Computed values

## GaB$_3$As$_4$ (Pmm2, No. 25)
revTPSS results
volume per atom: 15.7 A^3/atom

## ordered Ge$_{0.5}$Si$_{0.5}$O$_2$ (I4$_1$md, No. 109), uniaxial ε_[110] = +1%, ε$_⊥$ = 0
HSE06@PBE results
calculated lowest direct band-gap energy E$_{dir}$: 4.880 eV

## SnWO5 (Cc), at 6 GPa
r2SCAN meta-GGA results
a: 12.88 Å
unit cell dimension b: 4.768 Å
c lattice constant: 5.454 Å
ρ: 7.897 g cm⁻³
distance from tin to the closest atom in its first coordination shell: 1.934 Å
ΔV/V: -4.544 %

## InGaAlSb$_3$ (P3m1, No. 156)
DFT (PBE) results
lowest ω$_{opt}$(Γ) (< 0 if imaginary): 34.70 1/cm

## Mg$_3$CdZn$_2$O$_6$ (Cm, No. 8), +2.4% (001) biaxial strain
DFT (PBEsol) results
a: 17.69 Å
unit cell dimension b: 3.387 Å
c lattice constant: 5.081 Å
ρ: 4.495 g cm⁻³
mean nearest-neighbour (NN) spacing: 1.998 Å
distance from magnesium to the closest atom in its first coordination shell: 1.950 Å

## magnesium germanium nitride (P2$_1$/c, No. 14), +2% equibiaxial strain in (010), other strain components zero
DFT (PBE) results
hole effective mass (harmonic mean over directions): 0.851 m_0
strain-induced change in total energy: 8.603 meV per atom
average in-plane stress (tensile positive): 5.122 GPa

## ordered PtSi$_{0.75}$Ge$_{0.25}$ (Pm, No. 6), -1.5% (001) biaxial strain
r2SCAN meta-GGA results
a: 5.584 Å
unit cell dimension b: 3.569 Å
c lattice constant: 6.101 Å
ρ: 12.80 g cm⁻³
mean nearest-neighbour (NN) spacing: 2.423 Å
distance from platinum to the closest atom in its first coordination shell: 2.396 Å

## alpha-quartz silicon(IV) oxide, -2% (0001) biaxial strain
DFT-LDA results
calculated band gap: 7.17 eV
experiment: unstrained SiO2 (quartz, P3121): band gap = 9.0 eV (approximate)

## InGaScAs$_3$ (I4mm, No. 107)
MACE-MPA-0 (machine-learned potential) results
E$_{form}$: -0.43 eV per atom

## In$_2$GaSb$_3$ (Imm2, No. 44)
MACE-MPA-0 (machine-learned potential) results
bulk modulus B: 44 GPa

## Mo$_2$S$_2$SeTe (P3m1, No. 156), -2% uniaxial strain parallel to [0001]
PET-MAD-S 1.6+D3(BJ) (machine-learned potential) results
lowest ω$_{opt}$(Γ) (< 0 if imaginary): 34.83 1/cm

## AgSnN (P6$_3$mc, No. 186)
r2SCAN meta-GGA results
volume per atom: 16.4 A^3/atom

## KSrFe$_4$As$_4$ (C2/m, No. 12)
LAK results
electronic DOS in a window of about ±0.2 eV centered on the Fermi energy: 0.752 states/eV per atom

## TiSn$_3$O$_8$ (Immm, No. 71), -4.5% uniaxial strain parallel to [100]
r2SCAN meta-GGA results
volume per atom: 11.5 A^3/atom

## K2Sn2Se5 (C2/c), at 4.5 GPa
DFT-LDA results
hole effective mass (harmonic mean over directions): 0.654 m_0

## NbMoN$_2$ (P-6m2, No. 187)
r2SCAN meta-GGA results
remark: without LO-TO splitting
top zone-centre optical mode: 572 1/cm

## PbSnO$_2$ (P4mm, No. 99)
SevenNet-l3i5+D3(BJ) (machine-learned potential) results
lowest ω$_{opt}$(Γ) (< 0 if imaginary): 95.24 1/cm

## Mg$_{17}$La$_2$Co$_4$ (I-42m, No. 121)
DFT (PBE) results
volume per atom: 20.8 A^3/atom

## W4S3Te5 (Pm), +2% uniaxial strain along [010]
r²SCAN+D3(BJ) results
electronic DOS in a window of about ±0.4 eV centered on the Fermi energy: 0.226 states/eV per atom
strain-induced change in total energy: 4.335 meV per atom
applied uniaxial stress (σ > 0 for tension): 2.804 GPa

## YInAl$_2$N$_4$ (Cm, No. 8)
r2SCAN meta-GGA results
E$_{form}$: -0.97 eV per atom

## indium monochloride (Pm-3m, No. 221)
GLLB-SC results
calculated band gap: 2.28 eV

## BaSrHfZrO$_6$ (Pmmm, No. 47), shear strain of +0.75% between the [001] and [010] directions
DFT (PBEsol) results
remark: doubtful: the cells may differ in a second way, such as a distortion that only some of them made, so their differences needn't come from the stated change
hole effective mass (harmonic mean over directions): 1.203 m_0
strain-induced change in total energy: -2.381 meV per atom
tangential stress: 0.225 GPa

## molybdenum(IV) selenide, 2D sheet, cell parameters taken from NbSe$_2$
DFT (PBEsol) results
mean nearest-neighbour (NN) spacing: 2.549 Å
separation of the outermost nuclei along the surface normal: 3.226 Å
Mo-site bond length averaged over the 6 nearest neighbours: 2.549 Å

## Au$_2$CuGe$_3$ (P-3m1, No. 164), -0.75% (0001) biaxial strain
DFT (PBE) results
volume per atom: 18.6 A^3/atom

## zinc metasilicate (C2/m, No. 12)
PW91 results
average electron effective mass: 0.31 m_0

## HfZrTi$_2$O$_8$ (Cmm2, No. 35)
DFT (PBE) results
calculated lowest direct band-gap energy E$_{dir}$: 2.413 eV

## CaCl2-type calcium dibromide
PET-OMAD-S (machine-learned potential) results
volume per atom: 31.9 A^3/atom
experiment: volume = 32.74 Å³/atom (diffraction)

## ordered Ga$_{0.5}$Al$_{0.5}$N (Pmc2$_1$, No. 26)
DFT (PBEsol) results
volume per atom: 10.9 A^3/atom

## rock salt hafnium(III) nitride
MS2 results
volume per atom: 11.4 A^3/atom
experiment: volume = 11.53 Å³/atom (diffraction)

## wurtzite CdTe (P63mc), +0.8% biaxial strain in the (0001) plane
Stillinger-Weber (force field) results
volume per atom: 34.8 A^3/atom
experiment: unstrained CdTe (F-43m): volume = 34.01 Å³/atom (diffraction)

## Ga$_6$P$_2$NAs$_3$ (P31m, No. 157)
MACE-MPA-0 (machine-learned potential) results
E$_{form}$: -0.29 eV per atom

## Sr$_2$ZrRuO$_6$ (I4/m, No. 87), +2.4% uniaxial strain parallel to [001]
DFT (PBE) results
magnetic moment: 0.20 Bohr magnetons per atom